Calculated properties

Boltzmann equation in PET-MAD, on a structure that the potential relaxed and DFT didn't gives Al3AsSe2S (Cm) (temperature: 300) an off-diagonal share of the lattice thermal conductivity at room temperature in an MLIP-based BTE calculation of 0.46 %, a proportion of heat-carrying phonon scattering due to 4-phonon interactions at room temperature (Peierls-Boltzmann equation, machine-learning force field) of 9.3 %, a phonon mean-free-path at a normalised accumulated thermal conductivity of 0.5 at room temperature (Peierls–Boltzmann equation, ML interatomic potential) of 113.4 nm, a lattice thermal conductivity along the a axis at room temperature from the Boltzmann transport equation with a machine learning interatomic potential of 13.60 W/(m K), a κ_ph,b (300 K, MLIP + BTE) of 20.11 W/(m K) and a c-axis κ_lat at room temperature from Boltzmann transport with a machine-learned force field of 10.65 W/(m K). Boltzmann equation in PET-OMat, on a structure that the potential relaxed and DFT didn't gives KFePtO4 (P21/m) (temperature: 300) an off-diagonal share of the lattice thermal conductivity at room temperature in an MLIP-based BTE calculation of 4.44 %, a proportion of heat-carrying phonon scattering due to 4-phonon interactions at room temperature (Peierls-Boltzmann equation, machine-learning force field) of 6.6 %, a phonon mean-free-path at a normalised accumulated thermal conductivity of 0.5 at room temperature (Peierls–Boltzmann equation, ML interatomic potential) of 17.8 nm, a lattice thermal conductivity along the a axis at room temperature from the Boltzmann transport equation with a machine learning interatomic potential of 4.84 W/(m K), a κ_ph,b (300 K, MLIP + BTE) of 10.50 W/(m K) and a c-axis κ_lat at room temperature from Boltzmann transport with a machine-learned force field of 1.85 W/(m K). Boltzmann equation in PET-OMat, on a structure that the potential relaxed and DFT didn't predicts that CuPd3O4 (Pnnm) (temperature: 300) has an off-diagonal share of the lattice thermal conductivity at room temperature in an MLIP-based BTE calculation of 0.92 %, a proportion of heat-carrying phonon scattering due to 4-phonon interactions at room temperature (Peierls-Boltzmann equation, machine-learning force field) of 8.5 %, a phonon mean-free-path at a normalised accumulated thermal conductivity of 0.5 at room temperature (Peierls–Boltzmann equation, ML interatomic potential) of 124.1 nm, a lattice thermal conductivity along the a axis at room temperature from the Boltzmann transport equation with a machine learning interatomic potential of 31.88 W/(m K), a κ_ph,b (300 K, MLIP + BTE) of 34.15 W/(m K) and a c-axis κ_lat at room temperature from Boltzmann transport with a machine-learned force field of 39.13 W/(m K). Boltzmann equation in PET-MAD, on a structure that the potential relaxed and DFT didn't gives Cs4BiSb3 (P-1) (temperature: 300) an off-diagonal share of the lattice thermal conductivity at room temperature in an MLIP-based BTE calculation of 22.03 %, a proportion of heat-carrying phonon scattering due to 4-phonon interactions at room temperature (Peierls-Boltzmann equation, machine-learning force field) of 17.3 %, a phonon mean-free-path at a normalised accumulated thermal conductivity of 0.5 at room temperature (Peierls–Boltzmann equation, ML interatomic potential) of 9.1 nm, a lattice thermal conductivity along the a axis at room temperature from the Boltzmann transport equation with a machine learning interatomic potential of 0.24 W/(m K), a κ_ph,b (300 K, MLIP + BTE) of 0.42 W/(m K) and a c-axis κ_lat at room temperature from Boltzmann transport with a machine-learned force field of 0.30 W/(m K). Boltzmann equation in PET-MAD, on a structure that the potential relaxed and DFT didn't gives In4Ga3N7 (P31) (temperature: 300) an off-diagonal share of the lattice thermal conductivity at room temperature in an MLIP-based BTE calculation of 2.21 %, a proportion of heat-carrying phonon scattering due to 4-phonon interactions at room temperature (Peierls-Boltzmann equation, machine-learning force field) of 3.1 %, a phonon mean-free-path at a normalised accumulated thermal conductivity of 0.5 at room temperature (Peierls–Boltzmann equation, ML interatomic potential) of 256.0 nm, a lattice thermal conductivity along the a axis at room temperature from the Boltzmann transport equation with a machine learning interatomic potential of 22.95 W/(m K), a κ_ph,b (300 K, MLIP + BTE) of 22.95 W/(m K) and a c-axis κ_lat at room temperature from Boltzmann transport with a machine-learned force field of 32.07 W/(m K). Boltzmann equation in PET-MAD, on a structure that the potential relaxed and DFT didn't predicts that LiGaTe2 (I-42d) (temperature: 300) has an off-diagonal share of the lattice thermal conductivity at room temperature in an MLIP-based BTE calculation of 1.14 %, a proportion of heat-carrying phonon scattering due to 4-phonon interactions at room temperature (Peierls-Boltzmann equation, machine-learning force field) of 21.6 %, a phonon mean-free-path at a normalised accumulated thermal conductivity of 0.5 at room temperature (Peierls–Boltzmann equation, ML interatomic potential) of 124.9 nm, a lattice thermal conductivity along the a axis at room temperature from the Boltzmann transport equation with a machine learning interatomic potential of 5.48 W/(m K), a κ_ph,b (300 K, MLIP + BTE) of 5.48 W/(m K) and a c-axis κ_lat at room temperature from Boltzmann transport with a machine-learned force field of 7.52 W/(m K). Boltzmann equation in PET-MAD, on a structure that the potential relaxed and DFT didn't gives CdIn2SnP4 (I-4) (temperature: 300) an off-diagonal share of the lattice thermal conductivity at room temperature in an MLIP-based BTE calculation of 0.37 %, a proportion of heat-carrying phonon scattering due to 4-phonon interactions at room temperature (Peierls-Boltzmann equation, machine-learning force field) of 18.7 %, a phonon mean-free-path at a normalised accumulated thermal conductivity of 0.5 at room temperature (Peierls–Boltzmann equation, ML interatomic potential) of 448.4 nm, a lattice thermal conductivity along the a axis at room temperature from the Boltzmann transport equation with a machine learning interatomic potential of 26.39 W/(m K), a κ_ph,b (300 K, MLIP + BTE) of 26.39 W/(m K) and a c-axis κ_lat at room temperature from Boltzmann transport with a machine-learned force field of 25.00 W/(m K). Boltzmann equation in PET-MAD, on a structure that the potential relaxed and DFT didn't gives ZnWS4 (I-4) (temperature: 300) an off-diagonal share of the lattice thermal conductivity at room temperature in an MLIP-based BTE calculation of 3.84 %, a proportion of heat-carrying phonon scattering due to 4-phonon interactions at room temperature (Peierls-Boltzmann equation, machine-learning force field) of 29.3 %, a phonon mean-free-path at a normalised accumulated thermal conductivity of 0.5 at room temperature (Peierls–Boltzmann equation, ML interatomic potential) of 21.3 nm, a lattice thermal conductivity along the a axis at room temperature from the Boltzmann transport equation with a machine learning interatomic potential of 1.60 W/(m K), a κ_ph,b (300 K, MLIP + BTE) of 1.60 W/(m K) and a c-axis κ_lat at room temperature from Boltzmann transport with a machine-learned force field of 2.21 W/(m K). Boltzmann equation in PET-MAD, on a structure that the potential relaxed and DFT didn't predicts that Cu2HgGeSe2S2 (Fmm2) (temperature: 300) has an off-diagonal share of the lattice thermal conductivity at room temperature in an MLIP-based BTE calculation of 8.00 %, a proportion of heat-carrying phonon scattering due to 4-phonon interactions at room temperature (Peierls-Boltzmann equation, machine-learning force field) of 19.0 %, a phonon mean-free-path at a normalised accumulated thermal conductivity of 0.5 at room temperature (Peierls–Boltzmann equation, ML interatomic potential) of 37.2 nm, a lattice thermal conductivity along the a axis at room temperature from the Boltzmann transport equation with a machine learning interatomic potential of 1.49 W/(m K), a κ_ph,b (300 K, MLIP + BTE) of 1.49 W/(m K) and a c-axis κ_lat at room temperature from Boltzmann transport with a machine-learned force field of 1.29 W/(m K). Boltzmann equation in PET-MAD, on a structure that the potential relaxed and DFT didn't gives LiGaO2 (I-42d) (temperature: 300) an off-diagonal share of the lattice thermal conductivity at room temperature in an MLIP-based BTE calculation of 1.06 %, a proportion of heat-carrying phonon scattering due to 4-phonon interactions at room temperature (Peierls-Boltzmann equation, machine-learning force field) of 4.6 %, a phonon mean-free-path at a normalised accumulated thermal conductivity of 0.5 at room temperature (Peierls–Boltzmann equation, ML interatomic potential) of 68.6 nm, a lattice thermal conductivity along the a axis at room temperature from the Boltzmann transport equation with a machine learning interatomic potential of 18.66 W/(m K), a κ_ph,b (300 K, MLIP + BTE) of 18.66 W/(m K) and a c-axis κ_lat at room temperature from Boltzmann transport with a machine-learned force field of 26.56 W/(m K). Experiment gives LiGaO2 (Pna21) a thermal conductivity of 17 W/(m K) (single crystal, 295 K, 3-omega). Boltzmann equation in PET-MAD, on a structure that the potential relaxed and DFT didn't predicts that HfO2 (P42/mnm) (temperature: 300) has an off-diagonal share of the lattice thermal conductivity at room temperature in an MLIP-based BTE calculation of 0.97 %, a proportion of heat-carrying phonon scattering due to 4-phonon interactions at room temperature (Peierls-Boltzmann equation, machine-learning force field) of 4.4 %, a phonon mean-free-path at a normalised accumulated thermal conductivity of 0.5 at room temperature (Peierls–Boltzmann equation, ML interatomic potential) of 41.6 nm, a lattice thermal conductivity along the a axis at room temperature from the Boltzmann transport equation with a machine learning interatomic potential of 21.98 W/(m K), a κ_ph,b (300 K, MLIP + BTE) of 21.98 W/(m K) and a c-axis κ_lat at room temperature from Boltzmann transport with a machine-learned force field of 31.20 W/(m K). Measurements on HfO2 (monoclinic, P21/c) find a thermal conductivity of 1.14 W/(m K). Measurements on HfO2 (phase not stated) find a thermal conductivity of 1.73 W/(m K) (ceramic, density 9.0 g/cm3). Boltzmann equation in PET-MAD, on a structure that the potential relaxed and DFT didn't predicts that ZnAl10O16 (R3m) (temperature: 300, grain: 20) has an off-diagonal share of the lattice thermal conductivity at room temperature in an MLIP-based BTE calculation of 4.01 %, a proportion of heat-carrying phonon scattering due to 4-phonon interactions at room temperature (Peierls-Boltzmann equation, machine-learning force field) of 2.2 %, a phonon mean-free-path at a normalised accumulated thermal conductivity of 0.5 at room temperature (Peierls–Boltzmann equation, ML interatomic potential) of 106.0 nm, a lattice thermal conductivity along the a axis at room temperature from the Boltzmann transport equation with a machine learning interatomic potential of 20.95 W/(m K), a κ_ph,b (300 K, MLIP + BTE) of 20.95 W/(m K) and a c-axis κ_lat at room temperature from Boltzmann transport with a machine-learned force field of 15.46 W/(m K). Boltzmann equation in PET-MAD, on a structure that the potential relaxed and DFT didn't gives LaZnAsO (R-3m) (temperature: 300) an off-diagonal share of the lattice thermal conductivity at room temperature in an MLIP-based BTE calculation of 2.40 %, a proportion of heat-carrying phonon scattering due to 4-phonon interactions at room temperature (Peierls-Boltzmann equation, machine-learning force field) of 6.3 %, a phonon mean-free-path at a normalised accumulated thermal conductivity of 0.5 at room temperature (Peierls–Boltzmann equation, ML interatomic potential) of 50.4 nm, a lattice thermal conductivity along the a axis at room temperature from the Boltzmann transport equation with a machine learning interatomic potential of 6.88 W/(m K), a κ_ph,b (300 K, MLIP + BTE) of 6.88 W/(m K) and a c-axis κ_lat at room temperature from Boltzmann transport with a machine-learned force field of 3.64 W/(m K). Boltzmann equation in PET-MAD, on a structure that the potential relaxed and DFT didn't gives AlF3 (Fd-3m) (temperature: 300) an off-diagonal share of the lattice thermal conductivity at room temperature in an MLIP-based BTE calculation of 6.17 %, a proportion of heat-carrying phonon scattering due to 4-phonon interactions at room temperature (Peierls-Boltzmann equation, machine-learning force field) of 3.5 %, a phonon mean-free-path at a normalised accumulated thermal conductivity of 0.5 at room temperature (Peierls–Boltzmann equation, ML interatomic potential) of 42.2 nm, a lattice thermal conductivity along the a axis at room temperature from the Boltzmann transport equation with a machine learning interatomic potential of 13.43 W/(m K), a κ_ph,b (300 K, MLIP + BTE) of 13.43 W/(m K) and a c-axis κ_lat at room temperature from Boltzmann transport with a machine-learned force field of 13.43 W/(m K). In the lab, AlF3 (phase not stated) shows a thermal conductivity of 0.31 W/(m K) (cross-plane, 0.194-0.544 um film on sapphire). Boltzmann equation in PET-MAD, on a structure that the potential relaxed and DFT didn't predicts that CaCo2O4 (Pmmn) (temperature: 300) has an off-diagonal share of the lattice thermal conductivity at room temperature in an MLIP-based BTE calculation of 1.73 %, a proportion of heat-carrying phonon scattering due to 4-phonon interactions at room temperature (Peierls-Boltzmann equation, machine-learning force field) of 3.2 %, a phonon mean-free-path at a normalised accumulated thermal conductivity of 0.5 at room temperature (Peierls–Boltzmann equation, ML interatomic potential) of 61.9 nm, a lattice thermal conductivity along the a axis at room temperature from the Boltzmann transport equation with a machine learning interatomic potential of 28.69 W/(m K), a κ_ph,b (300 K, MLIP + BTE) of 12.72 W/(m K) and a c-axis κ_lat at room temperature from Boltzmann transport with a machine-learned force field of 34.02 W/(m K). Boltzmann equation in PET-OMat, on a structure that the potential relaxed and DFT didn't gives IrVB2O6 (R-3) (temperature: 300, grain: 50) an off-diagonal share of the lattice thermal conductivity at room temperature in an MLIP-based BTE calculation of 0.70 %, a proportion of heat-carrying phonon scattering due to 4-phonon interactions at room temperature (Peierls-Boltzmann equation, machine-learning force field) of 2.4 %, a phonon mean-free-path at a normalised accumulated thermal conductivity of 0.5 at room temperature (Peierls–Boltzmann equation, ML interatomic potential) of 147.6 nm, a lattice thermal conductivity along the a axis at room temperature from the Boltzmann transport equation with a machine learning interatomic potential of 44.25 W/(m K), a κ_ph,b (300 K, MLIP + BTE) of 44.25 W/(m K) and a c-axis κ_lat at room temperature from Boltzmann transport with a machine-learned force field of 28.75 W/(m K). Boltzmann equation in PET-MAD, on a structure that the potential relaxed and DFT didn't predicts that delafossite CuAlO2 (R-3m) (temperature: 300, grain: 20) has an off-diagonal share of the lattice thermal conductivity at room temperature in an MLIP-based BTE calculation of 0.29 %, a proportion of heat-carrying phonon scattering due to 4-phonon interactions at room temperature (Peierls-Boltzmann equation, machine-learning force field) of 8.4 %, a phonon mean-free-path at a normalised accumulated thermal conductivity of 0.5 at room temperature (Peierls–Boltzmann equation, ML interatomic potential) of 96.8 nm, a lattice thermal conductivity along the a axis at room temperature from the Boltzmann transport equation with a machine learning interatomic potential of 52.00 W/(m K), a κ_ph,b (300 K, MLIP + BTE) of 52.00 W/(m K) and a c-axis κ_lat at room temperature from Boltzmann transport with a machine-learned force field of 81.72 W/(m K). As measured, it has a thermal conductivity of 3.5 W/(m K) (delafossite, 298 K, bulk material) and a thermal conductivity of 3.5 W/(m K) (delafossite, 298 K). Boltzmann equation in PET-MAD, on a structure that the potential relaxed and DFT didn't gives KMgF3 (Pm-3m) (temperature: 300) an off-diagonal share of the lattice thermal conductivity at room temperature in an MLIP-based BTE calculation of 6.00 %, a proportion of heat-carrying phonon scattering due to 4-phonon interactions at room temperature (Peierls-Boltzmann equation, machine-learning force field) of 23.0 %, a phonon mean-free-path at a normalised accumulated thermal conductivity of 0.5 at room temperature (Peierls–Boltzmann equation, ML interatomic potential) of 5.8 nm, a lattice thermal conductivity along the a axis at room temperature from the Boltzmann transport equation with a machine learning interatomic potential of 7.95 W/(m K), a κ_ph,b (300 K, MLIP + BTE) of 7.95 W/(m K) and a c-axis κ_lat at room temperature from Boltzmann transport with a machine-learned force field of 7.95 W/(m K). In experiments on it, the thermal conductivity is 10 W/(m K) (295 K). Boltzmann equation in PET-MAD, on a structure that the potential relaxed and DFT didn't gives Ag2CdSiTe4 (I-42m) (temperature: 300) an off-diagonal share of the lattice thermal conductivity at room temperature in an MLIP-based BTE calculation of 6.25 %, a proportion of heat-carrying phonon scattering due to 4-phonon interactions at room temperature (Peierls-Boltzmann equation, machine-learning force field) of 21.8 %, a phonon mean-free-path at a normalised accumulated thermal conductivity of 0.5 at room temperature (Peierls–Boltzmann equation, ML interatomic potential) of 69.1 nm, a lattice thermal conductivity along the a axis at room temperature from the Boltzmann transport equation with a machine learning interatomic potential of 1.40 W/(m K), a κ_ph,b (300 K, MLIP + BTE) of 1.40 W/(m K) and a c-axis κ_lat at room temperature from Boltzmann transport with a machine-learned force field of 1.31 W/(m K). Boltzmann equation in PET-MAD, on a structure that the potential relaxed and DFT didn't gives Zn2PdO3 (P-4m2) (temperature: 300) an off-diagonal share of the lattice thermal conductivity at room temperature in an MLIP-based BTE calculation of 0.73 %, a proportion of heat-carrying phonon scattering due to 4-phonon interactions at room temperature (Peierls-Boltzmann equation, machine-learning force field) of 10.9 %, a phonon mean-free-path at a normalised accumulated thermal conductivity of 0.5 at room temperature (Peierls–Boltzmann equation, ML interatomic potential) of 77.5 nm, a lattice thermal conductivity along the a axis at room temperature from the Boltzmann transport equation with a machine learning interatomic potential of 34.17 W/(m K), a κ_ph,b (300 K, MLIP + BTE) of 34.17 W/(m K) and a c-axis κ_lat at room temperature from Boltzmann transport with a machine-learned force field of 20.38 W/(m K). Boltzmann equation in PET-OMat, on a structure that the potential relaxed and DFT didn't gives ZnCr2O4 (Fd-3m) (temperature: 300) an off-diagonal share of the lattice thermal conductivity at room temperature in an MLIP-based BTE calculation of 1.69 %, a proportion of heat-carrying phonon scattering due to 4-phonon interactions at room temperature (Peierls-Boltzmann equation, machine-learning force field) of 5.1 %, a phonon mean-free-path at a normalised accumulated thermal conductivity of 0.5 at room temperature (Peierls–Boltzmann equation, ML interatomic potential) of 160.8 nm, a lattice thermal conductivity along the a axis at room temperature from the Boltzmann transport equation with a machine learning interatomic potential of 36.62 W/(m K), a κ_ph,b (300 K, MLIP + BTE) of 36.62 W/(m K) and a c-axis κ_lat at room temperature from Boltzmann transport with a machine-learned force field of 36.62 W/(m K). Boltzmann equation in PET-MAD, on a structure that the potential relaxed and DFT didn't gives Ba3MoN4 (Pbca) (temperature: 300) an off-diagonal share of the lattice thermal conductivity at room temperature in an MLIP-based BTE calculation of 24.25 %, a proportion of heat-carrying phonon scattering due to 4-phonon interactions at room temperature (Peierls-Boltzmann equation, machine-learning force field) of 6.5 %, a phonon mean-free-path at a normalised accumulated thermal conductivity of 0.5 at room temperature (Peierls–Boltzmann equation, ML interatomic potential) of 22.2 nm, a lattice thermal conductivity along the a axis at room temperature from the Boltzmann transport equation with a machine learning interatomic potential of 0.76 W/(m K), a κ_ph,b (300 K, MLIP + BTE) of 1.14 W/(m K) and a c-axis κ_lat at room temperature from Boltzmann transport with a machine-learned force field of 1.34 W/(m K). Boltzmann equation in PET-MAD, on a structure that the potential relaxed and DFT didn't gives BaCdTe2 (C2/c) (temperature: 300) an off-diagonal share of the lattice thermal conductivity at room temperature in an MLIP-based BTE calculation of 48.96 %, a proportion of heat-carrying phonon scattering due to 4-phonon interactions at room temperature (Peierls-Boltzmann equation, machine-learning force field) of 11.5 %, a phonon mean-free-path at a normalised accumulated thermal conductivity of 0.5 at room temperature (Peierls–Boltzmann equation, ML interatomic potential) of 7.5 nm, a lattice thermal conductivity along the a axis at room temperature from the Boltzmann transport equation with a machine learning interatomic potential of 0.33 W/(m K), a κ_ph,b (300 K, MLIP + BTE) of 0.32 W/(m K) and a c-axis κ_lat at room temperature from Boltzmann transport with a machine-learned force field of 0.39 W/(m K). Boltzmann equation in PET-MAD, on a structure that the potential relaxed and DFT didn't gives ScAlO3 (P63/mmc) (temperature: 300) an off-diagonal share of the lattice thermal conductivity at room temperature in an MLIP-based BTE calculation of 2.28 %, a proportion of heat-carrying phonon scattering due to 4-phonon interactions at room temperature (Peierls-Boltzmann equation, machine-learning force field) of 4.0 %, a phonon mean-free-path at a normalised accumulated thermal conductivity of 0.5 at room temperature (Peierls–Boltzmann equation, ML interatomic potential) of 29.9 nm, a lattice thermal conductivity along the a axis at room temperature from the Boltzmann transport equation with a machine learning interatomic potential of 25.16 W/(m K), a κ_ph,b (300 K, MLIP + BTE) of 25.16 W/(m K) and a c-axis κ_lat at room temperature from Boltzmann transport with a machine-learned force field of 15.99 W/(m K).